ceria (CeO2) (Fm-3m): theory against experiment

Young's modulus: calculated: PBE0 219 GPa; RPBE 166 GPa; optB86b-vdW 199 GPa; DFT-PBE 175.3 GPa; AM05 206 GPa; DFT (r2SCAN) 206 GPa; DFT-PBEsol 211.3 GPa; DFT (LDA) 229.4 GPa; hybrid DFT (HSE06) 219 GPa; PBE+D3 197 GPa; r2SCAN0 232 GPa; revPBE+D3 193 GPa; r2SCAN+D4 211 GPa; SCAN 199 GPa | expt.: 249 GPa (fluorite, polycrystal, 298 K); 200 GPa (ceramic, 297 K); 215 GPa (polycrystal, nanoindentation)
C44: calculated: r2SCAN+D4 57.1 GPa; rVV10+U 53.07 GPa; DFT-PBE 44.79 GPa; hybrid DFT (HSE06) 55.7 GPa; DFT (r2SCAN) 55.19 GPa; r2SCAN0 60 GPa; DFT (LDA) 67.71 GPa; DFT-PBEsol 59.31 GPa; optB88-vdW 53.6 GPa; PBE0 55.7 GPa; rev-vdW-DF2 44.6 GPa; vdW-DF3-opt2 57.4 GPa; BEEF-vdW 42.2 GPa; SevenNet-l3i5 (machine-learned potential) 46.85 GPa | expt.: 60 GPa (Brillouin scattering)
Static dielectric constant: calculated: r2SCAN+D3(BJ) 27.76; HSE06+D3 25.4; DFT-PBEsol 28.3; BLYP 32.9; DFT (r2SCAN) 28.5; PBE0 27.6; DFT (LDA) 26.73; DFT-PBE 31.36; r2SCAN+rVV10 27.3; PBE+D3 29.8; hybrid DFT (HSE06) 27.8; revPBE 34.1; RPBE 35.1; HSEsol 25.7 | expt.: 21.2 (293 K, at 0.5 to 1.5 MHz)